Crystal & Symmetry & Functional & E$_{f}$ [eV atom⁻¹] & measured \\
\hline
F1 K2 O2 Rh1 & P$\bar{3}$m1 & r2SCAN+D3(BJ) & -1.82 & - \\
Pt1 Si1 Ti1 & Pnma & DFT (LDA) & -1.06 & - \\
Au1 O2 Y1 & P6$_{3}$/mmc & DFT-PBEsol & -2.31 & - \\
Al1 Cu1 Ni2 & Pmmm & TM & -0.35 & Al1 Cu1 Ni2 (alloy, Pm-3m): formation enthalpy -155.6 kJ/mol (high-temperature direct reaction calorimetry) \\